Calculated properties

According to DFT-r2SCAN, TaAu₃Mg₂O₆ (C2/m) has a ρ_calc of 9.85 g/cm³, a decomposition energy (negative if stable) of 38 meV/atom and a cohesive energy per atom of 5.15 eV per atom.
According to DFT-r2SCAN, Cu₂NiLa₆Ge₃ (P2₁/m) has a ρ_calc of 6.57 g/cm³, a decomposition energy (negative if stable) of 74 meV/atom, a cohesive energy per atom of 4.56 eV per atom and a D(EF) of 0.66 per eV per atom.
At the DFT-r2SCAN level, the (001) surface of Ti4Ru3Pt (Pmmm) shows a specific surface energy of 1.98 J m-2.
According to DFT-r2SCAN, Ru₅Nd₂B₄ (Fmmm) has a shear modulus of 77 GPa and a Young's modulus E of 204 GPa.
At the r2SCAN+rVV10 level, the (210) surface of B4AsP3 (P-43m) (remark: may be polar) shows a specific surface energy of 2.38 J m-2.
According to r2SCAN+rVV10, NbCl₄ (C2/m) has a net magnetization of 0.00 Bohr magnetons per atom.
According to DFT-r2SCAN, Ru₈Ti₆Sb₃ (P3m1) has a net magnetization of 0.00 Bohr magnetons per atom.
When Al4SiC4 (P63mc) is measured, the bulk modulus is 182 GPa (powder, 295 K, energy-dispersive synchrotron X-ray diffraction to 6 GPa). According to r2SCAN+rVV10, alpha-Al₄SiC₄ has a bulk modulus B0 of 182 GPa.